| formula | space group | method | calculated E_gap [eV] | experiment |
|---|---|---|---|---|
| TiY2BaO6 | No. 4 | DFT-r2SCAN | 3.68 | - |
| Nb2Gd2O7 | No. 227 | DFT-r2SCAN | 0.00 | - |
| BaZrN2 | P4/nmm | DFT-HSE06 | 2.07 | band gap = 1.97 eV (polycrystal, optical absorption edge) |
| Sc2PdBaO6 | No. 14 | DFT-r2SCAN | 1.71 | - |